{"formula": "beta-strontium cyanamide", "sg": "R-3m, rhombohedral", "xc": "HSE06@PBE", "computed band gap [eV]": 4.31}
{"formula": "ordered W0.75Mo0.25Se2", "sg": "Pmm2, orthorhombic", "xc": "rev-vdW-DF2", "computed band gap [eV]": 0.92}
{"formula": "Nb2CN", "sg": "Pm, monoclinic", "xc": "DFT (PBEsol)", "computed band gap [eV]": 0.00}
{"formula": "ordered Sn0.25Ge0.375Si0.375", "sg": "P3m1, trigonal", "xc": "HSE06 hybrid DFT", "computed band gap [eV]": 0.00}
{"formula": "B2 NbRu", "sg": "Pm-3m", "xc": "r2SCAN+SOC", "computed band gap [eV]": 0.00}
{"formula": "InLi3", "sg": "Fm-3m, cubic", "case": "on the lattice of Li3Cd", "xc": "SCAN", "computed band gap [eV]": 0.00}
{"formula": "LuTiO3Cl", "sg": "C2/m", "xc": "DFT (PBE)", "computed band gap [eV]": 3.10}
{"formula": "Ti2HfPb3O9", "sg": "Pmm2, orthorhombic", "xc": "SCAN", "computed band gap [eV]": 2.43}
{"formula": "MoNbN2", "sg": "P63/mmc, hexagonal", "xc": "rSCAN", "computed band gap [eV]": 0.00}
{"formula": "Nb2CO2", "case": "2D sheet, +2% biaxial strain in its plane", "xc": "DFT (PBEsol)", "computed band gap [eV]": 0.00}
{"formula": "GeBiSbTe4", "case": "sheet", "xc": "DFT (PBE)", "computed band gap [eV]": 0.89}
{"formula": "TaTiGe2", "sg": "Pmm2, orthorhombic", "case": "-1% biaxial strain in the (100) plane", "xc": "DFT (PBE)", "computed band gap [eV]": 0.00}
{"formula": "ordered Ag2Sb0.5As0.5", "sg": "P4mm, tetragonal", "case": "+3% uniaxial strain along [100]", "xc": "DFT (PBE)", "computed band gap [eV]": 0.00}
{"formula": "MoTa4C5", "sg": "R-3m, rhombohedral", "case": "-0.75% biaxial strain in the (10-10) plane", "xc": "DFT (PBEsol)", "computed band gap [eV]": 0.00}
{"formula": "ErNbO4", "sg": "Cmmm", "xc": "DFT (PBEsol)", "computed band gap [eV]": 0.00}
{"formula": "AlIn2As3", "sg": "I-4m2, tetragonal", "case": "-3.6% biaxial strain in the (110) plane", "xc": "DFT (PBE)", "computed band gap [eV]": 0.16}
{"formula": "MoWS2Se2", "case": "2D sheet, +1.5% biaxial strain in its plane", "xc": "HSE06@PBE", "computed band gap [eV]": 1.86}
{"formula": "TiNbAs2Cl2", "sg": "P2/m", "xc": "HSE06 hybrid DFT", "computed band gap [eV]": 0.00}
{"formula": "Co2CSe", "sg": "Pmn21, orthorhombic", "xc": "MS2", "computed band gap [eV]": 0.00}
{"formula": "LiAgPbN2", "sg": "P-4m2", "xc": "r2SCAN meta-GGA", "computed band gap [eV]": 0.00}
{"formula": "AuGaO2", "sg": "P3m1", "case": "on the lattice of AgGaO2", "xc": "r2SCAN meta-GGA", "computed band gap [eV]": 0.00}
{"formula": "TiHf2O6", "sg": "P-3m1, trigonal", "xc": "r2SCAN meta-GGA", "computed band gap [eV]": 2.24}
{"formula": "Ba2GdSbO6", "sg": "Fm-3m", "expt.": "band gap 4.46 eV (UV-Vis reflectance)", "xc": "PBE0", "computed band gap [eV]": 5.87}
{"formula": "ZrGeSi2O8", "sg": "I-4, tetragonal", "case": "+1.5% biaxial strain in the (001) plane", "xc": "HSE06@PBE", "computed band gap [eV]": 3.80}